Ta₃Ti₃Ge₂ in R32, 1/1 SL by PBEsol -> volume 16.1 Å³ per atom
L12 TiAl3 in Pm-3m by r2SCAN+SOC -> volume 15.5 Å³ per atom
alpha-AgGaO2 in R-3m by SevenNet-l3i5 (machine-learned potential) -> volume 12.6 Å³ per atom [experiment: AgGaO2 (Pna21): volume 13.59 Å³/atom (293 K, diffraction)]
CsKRbAu₃As₂ in R3m, 1/1 SL by PBEsol -> volume 28.9 Å³ per atom
CoNiAu₂Cu₂In₂ in P4̄m2, 1/1 SL by r2SCAN (remark: not the ground state) -> volume 15.1 Å³ per atom
BaPdAgBiSb in Pma2, 2/2 SL by PBEsol -> volume 25.8 Å³ per atom
CaIrPtSi2 in P4/nmm by PBEsol -> volume 16.8 Å³ per atom
SrCu₂O₂ in I4₁/amd by r2SCAN -> volume 14.7 Å³ per atom